* ScAuAg, (110) film, about 7 Å thick, with Pd for the outermost Ag: r2SCAN meta-GGA theoretical energy band gap 0.00 eV
* Ga5PAs2Sb2 (I-4m2), (100) face, d_slab = 8.2 Å: DFT (PBEsol) theoretical energy band gap 0.49 eV
* cesium nickel bromide (CsNiBr3) (P6_3/mmc): HSE06 hybrid DFT theoretical energy band gap 3.44 eV
* Ca2LaAu2, (101)-oriented slab, thickness t ≈ 8 Å (ordered-cell indices), Mg substitution at the outermost Ca sites: r2SCAN meta-GGA theoretical energy band gap 0.00 eV
* lanthanum niobate (LaNbO4) (I4_1/a): HSE06 hybrid DFT theoretical energy band gap 5.89 eV [experiment: LaNbO4 (C2/c): optical gap = 4.35 eV (from a fit that allows for excitons, at an unstated temperature, by diffuse reflectance, on a powder)]
* CsRbCaCl4, (100) film, about 8 Å thick, with Cd for the outermost Ca: HSEsol theoretical energy band gap 4.46 eV
* CoPTe (P21/c): DFT (PBEsol) theoretical energy band gap 0.00 eV
* La2NiCuO6, (11-20)-oriented slab, about 11 Å thick, with sulfur in place of the outermost oxygen: HSE06 hybrid DFT theoretical energy band gap 0.00 eV
* InAl3P4 (Cm), (010) face, d_slab = 3.9 Å: GW (G₀W₀@PBEsol) theoretical energy band gap 3.68 eV
* monoclinic sodium hexafluoroscandate, (001) face, d_slab = 12.2 Å: HSE06 hybrid DFT theoretical energy band gap 8.20 eV
* Mg2Lu Laves phase: r2SCAN meta-GGA theoretical energy band gap 0.00 eV
* YbCuSb (P63mc), (11-20) surface, 4.5 Å film: HSE06 hybrid DFT (remark: 4f levels left out) theoretical energy band gap 1.25 eV
* MgMo2Si2 (P4/mbm), (100) surface, 9.9 Å film: DFT (PBEsol) theoretical energy band gap 0.00 eV
* Ti5VGa6 (Immm), (001) face, d_slab = 17.5 Å: r²SCAN+D3(BJ)-ATM theoretical energy band gap 0.00 eV
* Y4Ir2Pd (C2/m): HSE06 hybrid DFT theoretical energy band gap 0.00 eV
* Sc2TaNbO8 (P2): HSE06 hybrid DFT theoretical energy band gap 4.95 eV
* ReCr2O6 (P42/mnm): r2SCAN meta-GGA theoretical energy band gap 0.27 eV
* Ti2InN (R-3m): r2SCAN meta-GGA theoretical energy band gap 0.00 eV [experiment: Ti2InN (Cr2AlC type, P63/mmc): band gap = 0 eV (a metal, no gap)]
* ScAu2AgGa2 (P-3m1): DFT-LDA theoretical energy band gap 0.00 eV
* Sr3Zn2Sn4 (C2/m), (110) face, d_slab = 8.7 Å: HSE06 hybrid DFT theoretical energy band gap 0.00 eV
* Ir2BiAsS2 (P21): HSE06 hybrid DFT theoretical energy band gap 1.67 eV
* Sc6In2N (Fm-3m), (111) face, d_slab = 15.4 Å: HSE06 hybrid DFT theoretical energy band gap 0.00 eV
* Hf2B3 (Cmcm): HSE06 hybrid DFT theoretical energy band gap 0.00 eV
* Hf3Ga3AlTl5 (F222): BEEF-vdW theoretical energy band gap 0.00 eV
* YNi2CuGa4 (R-3m): HSE06 hybrid DFT theoretical energy band gap 0.00 eV
* In2Al5GaTe4S4 (Cm): GW (G₀W₀@r²SCAN) (remark: doubtful) theoretical energy band gap 0.72 eV
* HfPtGe (Pnma), (001) face, d_slab = 15.3 Å: HSE06 hybrid DFT theoretical energy band gap 0.00 eV
* Ga3AlP3Sb (R3m), (11-20) surface, 7.9 Å film: sX-LDA theoretical energy band gap 1.28 eV
* Zr2TiSiO8 (Pm): HSE06 hybrid DFT theoretical energy band gap 4.26 eV
* MgZn2Al2 (I4/mmm): HSEsol theoretical energy band gap 0.00 eV
* InGa2P3 (C2), (100) face, d_slab = 17.7 Å: HSE06 hybrid DFT theoretical energy band gap 1.85 eV
* Mn4Al3, (001)-oriented slab, ~10 Å thick ({100} of the parent cubic lattice): HSE06 hybrid DFT theoretical energy band gap 0.00 eV